According to r²SCAN, Zr10In3Bi3 (P-62m, hexagonal) has a density of states within about 0.4 eV of the Fermi level of 0.636 states/eV per atom.
At the r²SCAN level, Li2SnGeS4 (Cm) shows a calculated widest gap near the Fermi level of 2.242 eV and a calculated gap between filled and empty levels of 2.242 eV.
At the r2SCAN+D3(BJ)-ATM+SOC level, Ta2AlC (Cmcm, orthorhombic) shows a density of states within about 0.4 eV of the Fermi level of 0.316 states/eV per atom.
At the r²SCAN level, Cd5Pb3S2Se2Te4 (Fmmm, orthorhombic) shows a formation energy of -0.45 eV/atom.
At the PBEsol+SOC level, NiCu3 (P-6m2) shows a net magnetic moment of 0.00 μB/atom.
According to r²SCAN, Al substituting for Cd (site 4 of 5) in Cd5HgSe6 (Cm, monoclinic) (1 in every 15 substituted) has a lattice constant a of 16.05 Å, a lattice constant b of 4.335 Å, a lattice constant c of 10.36 Å, a mean distance from the doped site to its 4 nearest neighbours of 2.435 Å and a change in volume per atom of -0.266 %.
According to WC, the (100) BPSe4 surface (I-4, tetragonal) (t_film = 11.2 Å) has an ionization energy of 5.14 eV.
At the HSE level, the (100) ordered Ga0.4Al0.6N surface (C2/m, monoclinic) (t_film = 9.8 Å) shows a calculated band gap of 2.96 eV. In experiments on Ga0.4Al0.6N (alloy, P63mc), the band gap is 5.0 eV (film, 10 K, band-edge photoluminescence peak).
At the r2SCAN+D3(BJ) level, the (11-20) Ti2ZrMoC4 surface (R3m, rhombohedral) (t_film = 4.7 Å) shows a density of states within about 0.2 eV of the Fermi level of 0.458 states/eV per atom.
According to GGA-PBEsol, Cr substituting for Al in nickel(II) aluminate (I41/amd, tetragonal) (1 in every 8 substituted) has a substitution energy of 2.86 eV.
At the r²SCAN level, inverse Heusler Fe2CoAl (remark: doubtful) shows a volume of 11.7 Å³/atom.
According to HSE, the (100) TlNbOF4 surface (C2, monoclinic) (t_film = 4.6 Å) (remark: doubtful: it includes the strain energy of another functional's geometry) has a surface energy of 0.13 J/m2.
At the vdW-DF2 level, the (10-11) BaCa2P2 surface (P-3m1, trigonal) (t_film = 10.8 Å) shows an electron affinity of 2.29 eV.
According to MACE-MPA-0 (machine-learned potential), Bi substituting for Sb in Sr4SbTe3 (Pm-3m, cubic) (1 in every 4 substituted) has a substitution energy of 0.30 eV.
According to GGA-PBEsol, neutral interstitial O in Ga6N5As (Cm, monoclinic) (24-atom supercell, referenced to the pure elements) has a formation energy of -0.47 eV.
According to GGA-PBEsol, the (010) Ta2Ti3C5 surface (Immm, orthorhombic) (t_film = 4.4 Å) has a density of states within about 0.2 eV of the Fermi level of 0.422 states/eV per atom.